DFT results

| compound | symmetry | system | method | remark | result | experiment |
|---|---|---|---|---|---|---|
| In$_2$O$_3$ | #12 | 5 GPa | MS2 | - | CBM effective mass 0.14 m0 | In2O3 (Ia-3) at ambient pressure: electron mass = 0.3 m_e (density-of-states) |
| Al$_2$Se$_3$S$_2$ | #8 | -1% uniaxial deformation along [010] | HSE06 | - | calculated band-gap energy 2.7 eV | - |
| Ho2CN2O2 | P-3m1 | - | SCAN0 | - | calculated band-gap energy 5.9 eV | - |
| MnPt3 | P4/mmm | - | PBEsol+DMFT | - | maximum dynamically screened moment of a d shell in the paramagnetic state 3.595 Bohr magnetons; largest instantaneous d-shell moment m$_{inst}$ 3.754 Bohr magnetons | - |
| Sc$_3$IrZn$_2$ | #139 | I4/mmm ordering, 56% unlike pairs | PET-OMat-S (machine-learned potential) | - | volume 18 Å3/atom | - |
| TaNiGe | #129 | - | r²SCAN | - | optical reflectivity at a wavelength of 589 nm 48.73 %; optical constant n at 589 nm 3.848; k at 589 nm 2.554; optical constant n at 193 nm 2.254; k at 193 nm 2.272 | - |
| Ti$_3$TaCo$_4$Al$_4$ | #25 | -0.5% (001) biaxial strain | r²SCAN | - | density of states N(E) averaged over approximately E$_F$ ± 0.4 eV 0.909 states/eV per atom; strain-induced change in total energy 0.432 meV/atom; mean in-plane stress (negative in compression) -1.100 GPa | - |
| C$_2$H$_4$N$_4$ | #14 | - | optB88-vdW | - | harmonic mean of the directional hole effective masses 4.993 m0 | - |
| AgCdGaTe3 | Cc | - | HSE06 | - | E$_{form}$ -0.4 eV per atom | - |
| LaNiGe | #194 | - | MACE-MPA-0 (machine-learned potential) | without LO-TO splitting | highest-frequency Γ mode without LO–TO splitting 208 cm-1 | - |
| FeCoPtPd | Pmmm | - | LDA | - | magnetic moment 1.3 μ_B/atom | - |
| wurtzite HgTe | P63mc | - | SOGGA | - | bulk modulus B 43 GPa | HgTe (phase not stated): bulk modulus = 47.6 GPa (4 K, adiabatic) |
| ZrCrIr6 | P4/mmm | - | r²SCAN | - | magnetic moment 0.2 μ_B/atom | - |
| Mo2C | Pbcn | - | HISS | - | density of states N(E) averaged over approximately E$_F$ ± 0.4 eV 0.397 states/eV per atom | - |
| La$_2$BiAs | #123 | 1.5 GPa | AM05 | - | volume 31 Å3/atom | - |
| La$_5$Ag$_4$Al | #123 | - | PET-OMAD-S (machine-learned potential) | - | C$_{44}$ 22.56 GPa; Poisson's ratio (Voigt–Reuss–Hill average) 0.420 | - |
| TaPd | #166 | - | HSE06 | - | volume 16 Å3/atom | - |
| Li2InGaSe2Te2 | P1 | - | AM05 | - | calculated direct band gap 0.345 eV | - |
| Pu4As3P | Pm-3m | +0.5% biaxial strain in the (001) plane | CHGNet 0.3.0 (machine-learned potential) | - | volume 24 Å3/atom | - |
| W2RuCo3 | R-3m | on the lattice of Nb2RuCo3 | PBEsol | - | optical reflectivity at a wavelength of 589 nm 64.45 %; optical constant n at 589 nm 3.145; k at 589 nm 4.267; optical constant n at 193 nm 1.064; k at 193 nm 2.536 | - |
| Ti$_3$PtS$_4$Te$_4$ | #10 | - | r2SCAN+rVV10 | - | volume 24 Å3/atom | - |
| C$_{10}$H$_8$N$_2$ | #14 | 1.5 GPa | BEEF-vdW | - | volume 10 Å3/atom | C10H8N2 (P21/c) at ambient pressure: volume = 10.67 Å³/atom (100 K, diffraction) |
| Ga$_7$Sb$_3$As$_4$ | #160 | - | r²SCAN | - | E$_{form}$ -0.3 eV per atom | - |
| CsPH | #1 | - | SevenNet-0 (machine-learned potential) | doubtful: it relaxed to a cell whose proportions differ from the given one's by over 8% | G$_{VRH}$ 4.18 GPa; aggregate Young's modulus Y (VRH) 10.90 GPa; Poisson's ratio (Voigt–Reuss–Hill average) 0.305; longitudinal sound velocity v$_l$ (polycrystalline) 2.381 km s⁻¹; speed of sound (shear waves, polycrystal) 1.261 km s⁻¹; Debye temperature (elastic) 128.6 K | - |